First-principles data

According to r2SCAN+U, BaMnNpO5 (space group C2/c) has a cell volume per atom of 17 Å³/atom.
According to r²SCAN, NaCaTlPb (space group F-43m) has a cell volume per atom of 28 Å³/atom.
According to r2SCAN+rVV10, C$_{11}$H$_{11}$N$_{3}$S$_{2}$ (space group P$\bar{1}$) has a cell volume per atom of 10 Å³/atom.
According to r²SCAN, Cu$_{13}$P$_{2}$ (space group P$\bar{1}$) has a cell volume per atom of 12 Å³/atom.
At the r²SCAN level, Pd$_{2}$Au$_{6}$Al (space group C2/m) shows a cell volume per atom of 17 Å³/atom.
At the r²SCAN level, MnIn$_{2}$Ti$_{2}$S$_{6}$ (space group C2/m) shows a cell volume per atom of 22 Å³/atom.
According to r2SCAN+rVV10, Rb$_{3}$Br$_{2}$Cl (space group Immm) has a cell volume per atom of 38 Å³/atom.
According to r2SCAN+U, AgMo$_{2}$O$_{2}$(PO$_{4}$)(P$_{2}$O$_{7}$) (space group P2$_{1}$/c) has a cell volume per atom of 13 Å³/atom. Experiment gives it a volume of 13.10 Å³/atom (diffraction).
According to r²SCAN, TiPt$_{4}$Zn$_{2}$Ga (space group P4/mmm) has a cell volume per atom of 15 Å³/atom.
According to r2SCAN+U+rVV10, Tl2Ni(SeO3)2 (space group C2/m) has a cell volume per atom of 17 Å³/atom.
According to r²SCAN, AgAu15In4 (space group P4/mmm) has a cell volume per atom of 18 Å³/atom.
At the r2SCAN+U level, Ag$_{2}$NiInF$_{8}$ (space group P2/m) shows a cell volume per atom of 14 Å³/atom.
At the r²SCAN level, SrMgAu$_{2}$Ga (space group I$\bar{4}$m2) shows a cell volume per atom of 22 Å³/atom.
According to r2SCAN+U, La$_{3}$YFe$_{4}$O$_{12}$ (space group Pm) has a cell volume per atom of 12 Å³/atom.
At the r²SCAN level, Cs2BaNp2O7 (space group I4/mmm) shows a cell volume per atom of 19 Å³/atom.
According to r2SCAN+U+rVV10, AgFe2I2Br6 (space group P-1) has a cell volume per atom of 35 Å³/atom.